Task: estimate the r2SCAN meta-GGA result for Ni16Mo6Si7 (space group Fm-3m, #225).
Answer: K0 238 GPa

Task: estimate the r2SCAN meta-GGA result for Al6IrNi6Si2 (space group R3m, #160) (spin-restricted).
Answer: heat of formation -0.64 eV/atom

Q: What does r2SCAN+rVV10 give for CuNdLi2OTeS (space group Pmmn, #59)?
A: The calculated density is 5.32 g/cm³ and the energy relative to competing phases is 47 meV per atom.

Task: estimate the r2SCAN meta-GGA result for the Sc7O3N4(3-2-12) surface (space group R3, #146).
Answer: specific surface energy 1.41 J/m2

Q: What does r2SCAN+rVV10 give for Zn2SbB3O9 (space group P-3c1, #165)?
A: The CBM effective mass is 0.77 m0.

Task: estimate the r2SCAN meta-GGA result for the (211) surface of MnFe3Al4 (space group I4/mmm).
Answer: specific surface energy 1.95 J/m2

Q: What does r2SCAN meta-GGA give for delafossite NbCuN2?
A: The calculated density is 6.18 g/cm³, the energy relative to competing phases is 135 meV per atom and the cohesive energy Ec is 5.55 eV/atom.

Q: What does r2SCAN meta-GGA give for the Y2LaSi2Te(001) surface (space group Pmmn, #59)?
A: The work function φ is 3.41 eV.

Task: estimate the r2SCAN meta-GGA result for Sr3SbBr3 (space group Pm-3m, #221).
Answer: magnetization M 0.00 Bohr magnetons per atom

Q: What does r2SCAN meta-GGA give for PtBeBr6 (space group Ibam, #72)?
A: The calculated energy band gap is 1.20 eV.

In the lab, SiS2 (Ibam) shows a density of 2020 kg/m³, or 2.02 g/cm³ (298 K) and a cohesive energy of 4.21 eV per atom (heats of formation).
Q: What does r2SCAN meta-GGA give for HP1-silicon disulfide?
A: The calculated density is 2.09 g/cm³, the energy relative to competing phases is 5 meV per atom and the cohesive energy Ec is 4.28 eV/atom.

Task: estimate the r2SCAN+rVV10 result for NaLiHgSiS4 (space group I-4).
Answer: volume 21.8 Å³/atom

Q: What does r2SCAN+rVV10 give for Ta2Co2AlSb (space group I-42d)?
A: The volume is 16.3 Å³/atom.

Task: estimate the r2SCAN meta-GGA result for Cu6CaO8 (space group Fm-3m, #225) (remark: the magnetic order is undecided).
Answer: max. atomic moment 0.46 μ_B, Js 0.12 T, absolute spin polarisation at the Fermi level 42 % and FM stabilisation energy against the most favourable competing order -10 meV per magnetic atom

In experiments on Zn2BaAs2 (tetragonal ThCr2Si2-type (beta), I4/mmm), the band gap is 0.23 eV (ceramic, four-probe dc conductivity).
Task: estimate the G0W0 with spin-orbit coupling result for Zn2BaAs2 (space group P-3m1, #164).
Answer: calculated energy band gap 0.93 eV

Task: estimate the r2SCAN meta-GGA result for Zn13Rb (space group Fm-3c, #226).
Answer: shear modulus μ 59 GPa and E-modulus 140 GPa

Task: estimate the DFT (PBEsol) result for Nb3Se2S4 (space group P42/n, #86).
Answer: volume 20.7 Å³/atom

Q: What does r2SCAN meta-GGA give for the Sn2TlMg2As5(100) surface (space group C2, #5)?
A: The specific surface energy is 0.66 J/m2.

Task: estimate the r2SCAN meta-GGA result for Ga5Fe28Te8 (space group P4/m, #83).
Answer: K0 51 GPa

Q: What does r2SCAN meta-GGA give for the Ta3C2(0001) surface (space group P63mc, #186)?
A: The specific surface energy is 2.72 J/m2.

Q: What does HSE06+D3 give for boron phosphide (BP) (space group R3m, #160)?
A: The magnetization M is 0.00 Bohr magnetons per atom.

Q: What does r2SCAN+U+rVV10 give for vanadium tetrafluoride (VF4) (space group Pmna, #53)?
A: The max. atomic moment is 0.75 μ_B, the Js is 0.00 T and the FM stabilisation energy against the most favourable competing order is -8 meV per magnetic atom.

Q: What does r2SCAN meta-GGA give for metatitanic acid (TiO(OH)2) (space group P21/c, #14)?
A: The calculated density is 2.75 g/cm³, the energy relative to competing phases is 43 meV per atom and the cohesive energy Ec is 5.12 eV/atom.

Q: What does r2SCAN, for its lowest face give for Rh2TlAs2 (space group I4/mmm)?
A: The surface energy is 0.17 J/m2 and the work function Φ is 3.44 eV.